Simulation summary

t-Se was studied in HSE06+D3, where its volume equals 30 Å³/atom. Measurements on it find a volume of 27.26 Å³/atom (diffraction).
Within DFT-PBEsol, Cd3SnS2Te2 (space group P3m1) (at 6 GPa) is found to have a volume of 27 Å³/atom.
Within DFT-HSE06, InGa2Al3Sb6 (space group P3m1) ((11-20)-plane biaxial strain: +2%) is found to have a volume of 31 Å³/atom.
Within DFT-HSE06, Mg3RhGa2 (space group Immm) (remark: doubtful: it relaxed to a cell whose proportions differ from the given one's by over 8%) is found to have a volume of 18 Å³/atom.
Within DFT (LDA), InCl (space group Cmcm) ((001)-plane biaxial strain: +0.75%) is found to have a volume of 26 Å³/atom. As measured, unstrained InCl (P213) has a volume of 29.56 Å³/atom (diffraction).
Within DFT-r2SCAN, Cu2ZnIn2Se5 (space group Cm) is found to have a volume of 24 Å³/atom.
Cs2PdSe2 (space group Immm) was studied in MS1, where its volume equals 33 Å³/atom.
Mg3Cu2In (space group P4/mmm) was studied in HSE12, where its volume equals 18 Å³/atom.
SrLa2O2F4 (space group I4/mmm) was studied in PET-OMAD-S (machine-learned potential), where its volume equals 15 Å³/atom.
MgSiO3 (space group C2/m) was studied in DFT-r2SCAN, where its volume equals 10 Å³/atom. When MgSiO3 (Pbca) is measured, the volume is 10.39 Å³/atom (diffraction).
SrBi2O6 (space group P-31m) was studied in PBEsol+D3(BJ), where its volume equals 16 Å³/atom. In experiments on it, the volume is 15.77 Å³/atom (diffraction).
Within DFT-r2SCAN, Al2SiSe (space group I-42d) is found to have a volume of 23 Å³/atom.
Fe2InB2 (space group Cmmm) was studied in MACE-MPA-0 (machine-learned potential) (remark: not the ground state), where its volume equals 10 Å³/atom.
ThSi2-type YSi2 (space group I41/amd) (-1.5% uniaxial strain along [100]) was studied in DFT-HSE06, where its volume equals 19 Å³/atom. When unstrained YSi2 (P6/mmm) is measured, the volume is 17.71 Å³/atom (diffraction).
Ag3Al5 (space group P2/m) was studied in r2SCAN+SOC, where its volume equals 16 Å³/atom.
Within SCAN+rVV10, PtSiO3 (space group C2/m) is found to have a volume of 12 Å³/atom.
Y4Sc (space group I4/m) was studied in optPBE-vdW, where its volume equals 31 Å³/atom.
TiZr3Ga2 (space group Fmm2) was studied in MACE-MPA-0 (machine-learned potential), where its volume equals 19 Å³/atom.
Within EAM (force field), PtAg2Cu3 (space group P-6m2) is found to have a volume of 14 Å³/atom.
ZrTe (space group P-6m2) (-0.75% strain applied along the [11-20] axis) was studied in DFT-HSE06, where its volume equals 24 Å³/atom. In the lab, unstrained ZrTe (P-6m2) shows a volume of 23.63 Å³/atom (diffraction).
Within DFT (LDA), HfTiNb8 (space group Cmmm) is found to have a volume of 17 Å³/atom.
Within DFT-PBEsol, AlIn2As3 (space group P6322) is found to have a volume of 21 Å³/atom.
MgAgGaSe3 (space group Cm) was studied in DFT-PBEsol, where its volume equals 25 Å³/atom.
Within PET-OMat-S (machine-learned potential), NbAu (space group P4/mmm) is found to have a volume of 18 Å³/atom.
Sn3SiGe4 (space group Cm) was studied in DFT (LDA), where its volume equals 26 Å³/atom.
Within N12-SX, Sr3PbO4 (space group Amm2) is found to have a volume of 18 Å³/atom.
SiCl4 (space group I-42m) was studied in DFT (LDA), where its volume equals 25 Å³/atom.
Within PET-OMAD-S (machine-learned potential), GaAl2PAs2 (space group P3m1) (at 2 GPa) is found to have a volume of 21 Å³/atom.
ε-TaN (space group P-62m) was studied in DFT-PBEsol, where its volume equals 11 Å³/atom. Measurements on it find a volume of 11.34 Å³/atom (diffraction).
Within MACE-MPA-0+D3(BJ) (machine-learned potential), Te4O4Se3S (space group Cm) is found to have a volume of 21 Å³/atom.
Within DFT (LDA), AlGaSSe2 (space group Cm) is found to have a volume of 21 Å³/atom.
Within DFT-r2SCAN, L12 PdCu3 (space group Pm-3m) (at 3 GPa) is found to have a volume of 12 Å³/atom. In experiments on PdCu3 (Pm-3m) at ambient pressure, the volume is 12.56 Å³/atom (diffraction).